Simulation summary

Ni2Si(P2O7)2 (C2/c) was studied in r2SCAN+U (remark: without LO-TO splitting), where its highest zone-center phonon equals 1273 cm⁻¹.
Within r²SCAN, CaAg2F8 (I422) (remark: without LO-TO splitting) is found to have a highest zone-center phonon of 576 cm⁻¹.
Co10GeB3 (Fm-3m) was studied in r²SCAN (remark: has imaginary modes; without LO-TO splitting), where its highest zone-center phonon equals 594 cm⁻¹.
SrTeO3·H2O (P21/c) was studied in r2SCAN+rVV10 (remark: without LO-TO splitting), where its highest zone-center phonon equals 3249 cm⁻¹.
GeTa(PO4)3 (R3c) was studied in r²SCAN (remark: has imaginary modes; without LO-TO splitting), where its highest zone-center phonon equals 1291 cm⁻¹.
Sc3SnC (Pm-3m) was studied in r²SCAN (remark: without LO-TO splitting), where its highest zone-center phonon equals 502 cm⁻¹.
CuIn5S8 (C2) was studied in r²SCAN (remark: without LO-TO splitting), where its highest zone-center phonon equals 337 cm⁻¹. As measured, CuIn5S8 (thiospinel, F-43m) has a highest zone-centre phonon of 360 cm⁻¹ (film, 300 K, Raman).
Within r²SCAN, Rb2BiWO4(PO4) (Ibca) (remark: without LO-TO splitting) is found to have a highest zone-center phonon of 1117 cm⁻¹.
Bi3GaS6 (Cmc21) was studied in r2SCAN+rVV10 (remark: without LO-TO splitting), where its highest zone-center phonon equals 360 cm⁻¹.
Within r²SCAN, YZnAsO (R-3m) (remark: without LO-TO splitting) is found to have a highest zone-center phonon of 463 cm⁻¹.
Within r2SCAN+U, CrOF3 (chromium oxytrifluoride) (P41) (remark: without LO-TO splitting) is found to have a highest zone-center phonon of 1088 cm⁻¹.
Within r2SCAN+U, BaCoP2O7 (P-1) (remark: without LO-TO splitting) is found to have a highest zone-center phonon of 1217 cm⁻¹.
Within r2SCAN+rVV10, Ge2OF4 (Cc) (remark: without LO-TO splitting) is found to have a highest zone-center phonon of 934 cm⁻¹.
Within r²SCAN, Ho3CuSiS7 (P63) (remark: without LO-TO splitting) is found to have a highest zone-center phonon of 561 cm⁻¹.
InSnMoO6 (P42nm) was studied in r2SCAN+U (remark: without LO-TO splitting), where its highest zone-center phonon equals 789 cm⁻¹.
K6MnS4 (P63mc) was studied in r2SCAN+rVV10 (remark: without LO-TO splitting), where its highest zone-center phonon equals 269 cm⁻¹.